DFT results

InTlZn4Sr2 (R-3m, no. 166) by PBE+D3 -> volume per atom 23 Å³/atom
Mg3CTe (Pm-3m, no. 221) by DFT-PBEsol -> lowest zone-center optical phonon frequency (negative if imaginary) 116.1 1/cm
Fe2Co2Mn (I4mm) by rSCAN -> density of electronic states g(E) within roughly 0.2 eV on either side of the Fermi level 1.423 states/eV per atom
W2AlHgO8 (C2/c, no. 15) by PET-MAD-S 1.6 (machine-learned potential) -> lowest zone-center optical phonon frequency (negative if imaginary) 54.19 1/cm
Sn2Si2Ge3C (Cm) by DFT-PBEsol -> computed E_gap 0.0 eV
Ta6CAsN4 (Pm, no. 6), +1% uniaxial strain along [100] by revPBE -> density of electronic states g(E) within roughly 0.4 eV on either side of the Fermi level 0.206 states/eV per atom
Ni3Mn (P4/mmm, no. 123) by PET-OMat-S (machine-learned potential) -> volume per atom 11 Å³/atom; vs expt.: Ni3Mn (Pm-3m): volume = 11.60 Å³/atom (diffraction)
W2SSe3 (P-6m2), -1% uniaxial strain along [11-20] by DFT (LDA) -> total energy per atom referenced to zero strain 1.242 meV atom⁻¹, longitudinal stress in uniaxial tension (+) or compression (−) -2.202 GPa